[DFT-PBEsol] FePb₂TaO₆ (space group No. 225), +1% (111) biaxial strain: avg. in-plane stress (+ = tension) = 2.927 GPa
[rev-vdW-DF2] nickel chloride (space group No. 225): ΔHf = -0.21 eV per atom [experiment: NiCl2 (R-3m): formation enthalpy -305.3 kJ/mol (298 K)]
[MEAM (force field)] FeCoNi (space group Imm2), -1% uniaxial strain along [100]: volume per atom = 11.3 Å3/atom
[AM05] Au₂BiScO₄ (space group No. 164), +0.75% (0001) biaxial strain: volume per atom = 16.1 Å3/atom
[PBE0] Al₃As₂Sb (space group No. 44): calculated VBM–CBM gap = 2.47 eV
[GFN1-xTB (tight binding)] TaSi₅C₆ (space group No. 156): frequency of the lowest Γ-point optical mode (negative values denote imaginary frequencies) = 63.95 cm-1
[DFT-PBE] Ba₃Co₄Ge₁₆ (space group No. 139): ΔHf = -0.27 eV per atom
[DFT-PBEsol] Rh₄SiAs (space group No. 166): ΔHf = -0.57 eV per atom
[GFN1-xTB (tight binding)] PbSi7C8 (space group P3m1), at 20 GPa: calculated VBM–CBM gap = 1.45 eV
[DFT-PBE] Ca₅Ni₉P₇ (space group No. 174): unit-cell edge length a = 9.958 Å, c lattice constant = 3.788 Å
[MACE-MPA-0 (machine-learned potential)] CoNiSi₂As₂ (space group No. 160): ΔHf = -0.15 eV per atom
[rVV10] Ge₃S₄Se₂ (space group No. 164): volume per atom = 21.5 Å3/atom
[DFT (LDA)] Sn₂SSe (space group No. 38), lattice parameters set to Pb₂SSe values: conduction-band effective mass = 0.14 m₀
[PBE+D3(BJ)] cadmium chloride (space group No. 186): mass per unit volume = 4.051 g/cm3, average nearest-neighbour interatomic distance = 2.652 Å, unit-cell edge length a = 3.855 Å, c lattice constant = 11.68 Å, average distance from the Cl site to its 3 nearest neighbors = 2.652 Å [experiment: CdCl2 (hexagonal, R-3m): density 4.05 g/cm³]
[DFT (r2SCAN)] SnSi₃C₂Ge₂ (space group No. 6): unit-cell edge length a = 5.099 Å, lattice constant b = 3.594 Å, c lattice constant = 7.248 Å, mass per unit volume = 4.654 g/cm3, average nearest-neighbour interatomic distance = 2.044 Å, angle between the a and c axes of the conventional cell = 90.75 °
[DFT-PBE] Cd₂SeTe (space group No. 160), -2.4% (0001) biaxial strain (remark: without LO-TO splitting): highest optical phonon frequency at Γ = 167 cm-1
[SevenNet-0 (machine-learned potential)] Sn₂ZrTiO₆ (space group No. 123): frequency of the lowest Γ-point optical mode (negative values denote imaginary frequencies) = -248.2 cm-1
[DFT (LDA)] SnWSeTe₃ (space group No. 156), P = 3 GPa: DOS within ~0.2 eV of EF = 0.398 states/eV per atom
[PET-OMat-S (machine-learned potential)] Co4GeSi (space group P-6m2): volume per atom = 11.1 Å3/atom
[DFT-PBE] AlGa₃O₆ (space group No. 146), +1% (0001) biaxial strain: orientationally averaged effective hole mass (harmonic average) = 1.644 m₀, elastic strain energy = 2.758 meV/atom, avg. in-plane stress (+ = tension) = 4.467 GPa
[PET-MAD-S 1.6+D3(BJ) (machine-learned potential)] Sb4S2TeSeI4 (space group Pm): volume per atom = 32.0 Å3/atom
[MACE-MPA-0 (machine-learned potential)] Pd6GeBi (space group R-3m), +3% biaxial strain in the (0001) plane, other dimensions held: elastic strain energy = 24.04 meV/atom, avg. in-plane stress (+ = tension) = 7.046 GPa
[DFT-PBE] W₂MoGeSi₅ (space group No. 8) (remark: doubtful): DOS within ~0.2 eV of EF = 0.106 states/eV per atom
[PET-MAD-S 1.6 (machine-learned potential)] CaZn₂PSb (space group No. 47): ΔHf = -0.49 eV per atom
[DFT-PBEsol] K₂BiSbS₄ (space group No. 12): volume per atom = 26.0 Å3/atom
[mBJ] Pb2SnGeF8 (space group P4mm): orientationally averaged effective hole mass (harmonic average) = 2.748 m₀
[PET-OMat-S+D3(BJ) (machine-learned potential)] antimony trisulfide (space group No. 166), +1.2% (0001) biaxial strain: elastic strain energy = 1.683 meV/atom, avg. in-plane stress (+ = tension) = 0.945 GPa
[DFT (r2SCAN)] titanium aluminide (space group No. 187), +1.6% (112̄0) biaxial strain: DOS within ~0.2 eV of EF = 1.096 states/eV per atom, average Fermi velocity = 3.196 10⁵ m/s, elastic strain energy = 3.752 meV/atom, avg. in-plane stress (+ = tension) = 2.594 GPa
[DFT (r2SCAN)] Pt₃CdO₆ (space group No. 65) (remark: doubtful): orientationally averaged effective hole mass (harmonic average) = 0.999 m₀
[PET-OMAD-S (machine-learned potential)] W₃Mo₅N₈ (space group No. 164): G_Hill = 195.1 GPa, E_Hill = 494.7 GPa, elastic tensor component C11 = 564.9 GPa, elastic tensor component C12 = 224.6 GPa, elastic tensor component C13 = 237.8 GPa, elastic tensor component C33 = 678.4 GPa
[MACE-MPA-0 (machine-learned potential)] vacancy-ordered double perovskite cesium hexachlorostannate: volume per atom = 34.6 Å3/atom [experiment: volume 30.78 Å³/atom (diffraction)]
[DFT-PBEsol] La₃ScAl₂O₉ (space group No. 123): conduction-band effective mass = 0.57 m₀